Calculated properties

compound	symmetry	case	functional	remark	result	experiment
zirconium(IV) selenide	P-3m1, #164	-	PBE+D3(BJ)	-	density ρ 5.670 g/cc; mean nearest-neighbour (NN) spacing 2.686 angstrom; cell length a 3.739 angstrom; unit-cell parameter c 6.027 angstrom; shortest interatomic distance involving Zr 2.686 angstrom	density 5.48 g/cm³ (hexagonal), a = 3.79, c = 6.18 Å (CdI2 type)
ε-gallium monotelluride	-	-	r2SCAN+rVV10	-	volume 30.3 Å3/atom	GaTe (C2/m): volume 29.94 Å³/atom (diffraction)
CoNiGe4	R-3m, #166	-	DFT-PBE	-	calculated electronic band gap 0.00 eV	-
Ti3VO8	C222, #21	-3% uniaxial strain along [100]	DFT-PBEsol	-	magnetic moment per atom 0.08 μ_B/atom	-
CoNiSi4	P4/mmm, #123	-2.4% uniaxial strain along [100]	PET-OMAD-S (machine-learned potential)	-	volume 12.5 Å3/atom	-
RuCoSn2	P6/mmm, #191	on the lattice of FeCoSn2	DFT-PBEsol	-	magnetic moment per atom 0.21 μ_B/atom	-
BST 50/50	I4mm, #107	-	DFT-PBEsol	-	cell length a 5.557 angstrom; unit-cell parameter c 7.932 angstrom; density ρ 5.650 g/cc; mean nearest-neighbour (NN) spacing 2.083 angstrom; minimum first-shell distance around O 1.872 angstrom	-
Ga2AlAs2Sb	Cm, #8	-1.5% uniaxial strain along [001]	PET-OMAD-S+D3(BJ) (machine-learned potential)	-	volume 23.7 Å3/atom	-
Ga2B3P5	Imm2, #44	-	DFT-r2SCAN	-	calculated electronic band gap 0.62 eV	-
ordered AlSe0.75S0.25	P3m1, #156	-	PET-OMAD-S+D3(BJ) (machine-learned potential)	-	enthalpy of formation -0.66 eV atom⁻¹	-
MgInGaO4	Imma, #74	-	DFT-PBEsol	-	CBM effective mass 0.26 m_0	-
Zn5HgSe2Te4	P3m1, #156	-	PET-MAD-S 1.6 (machine-learned potential)	-	enthalpy of formation -0.57 eV atom⁻¹	-
AuMnC2O6	R-3, #148	at 10 GPa	PW91	-	calculated electronic band gap 0.00 eV	-
Ba2SbTaO6	P4/mmm, #123	-	DFT-PBE	-	volume 15.6 Å3/atom	-
indium(II) sulfide	R3m, #160	-	PET-OMAD-S+D3(BJ) (machine-learned potential)	-	lowest Γ-point phonon frequency excluding acoustic modes (imaginary reported as negative) 42.06 cm^-1	-
AlCu	P-6m2	on the lattice of CoCu	DFT-PBE	-	N(E) within ~0.2 eV of E_F 0.230 states/eV per atom; average electron speed at the Fermi level 9.364 10⁵ m/s	-
Ca2CoGaO5	Ima2, #46	-	PBE+U	-	magnetic moment per atom 0.00 μ_B/atom	-
Ag2CuSn	Pmm2	-	SevenNet-0 (machine-learned potential)	-	volume 17.8 Å3/atom	-
WAs2O7	P21/c, #14	+0.8% biaxial strain in the (010) plane	DFT (LDA)	-	CBM effective mass 1.09 m_0	-
CrMn2Sn	Fm-3m, #225	-	DFT-PBE	doubtful	calculated electronic band gap 0.00 eV	-
BaZrTe3	P63/mmc, #194	-	DFT-PBE	-	density ρ 5.780 g/cc; mean nearest-neighbour (NN) spacing 3.109 angstrom; cell length a 7.809 angstrom; unit-cell parameter c 6.652 angstrom; average Te-site bond length (2 nearest neighbors) 2.910 angstrom	-
wurtzite magnesium monoxide	-	-	DFT-PBE	-	ΔE relative to the B1 phase 72.00 meV/atom	-
AuMn	Pm-3m, #221	-	DFT-r2SCAN	not the ground state	magnetic moment per atom 2.16 μ_B/atom	-
Y2AlBN4	Cm	at 7.5 GPa	MACE-MPA-0 (machine-learned potential)	-	volume 12.6 Å3/atom	-
perovskite SrBiO3	-	+1.5% biaxial strain in the (001) plane	DFT-r2SCAN	-	E_strained − E_unstrained 4.739 meV/atom; mean in-plane stress σ_∥ (positive = tensile) 3.447 GPa	-
ordered Ta0.5Nb0.5P	Imm2, #44	+3% biaxial strain in the (100) plane, other dimensions held	PET-OMat-S+D3(BJ) (machine-learned potential)	without LO-TO splitting	ω_max(Γ) 369 cm^-1	-
Au2PbP2	Cmcm	-1.5% biaxial strain in the (001) plane	vdW-DF-cx	-	volume 20.6 Å3/atom	unstrained Au2PbP2 (Cmcm): volume 20.64 Å³/atom (diffraction)
aluminium antimonide	Pmmn, #59	-0.8% biaxial strain in the (100) plane	DFT-PBEsol	-	volume 23.0 Å3/atom	unstrained AlSb (F-43m): volume 28.86 Å³/atom (diffraction)
Gd2SeP	R-3m	+0.5% biaxial strain in the (0001) plane	DFT-PBEsol	-	magnetic moment per atom 0.00 μ_B/atom	-
ZrHfN2	Pmmn	-1.5% uniaxial strain along [010]	DFT-PBE	-	N(E) within ~0.2 eV of E_F 0.259 states/eV per atom; E_strained − E_unstrained 4.264 meV/atom; uniaxial stress (tension positive) -7.552 GPa	-
InGa2PAs2	Imm2, #44	-1% biaxial strain in the (001) plane	DFT-PBE	-	CBM effective mass 0.04 m_0	-
HfNb3N4	R-3m, #166	-	PET-MAD-S 1.6 (machine-learned potential)	without LO-TO splitting	ω_max(Γ) 507 cm^-1	-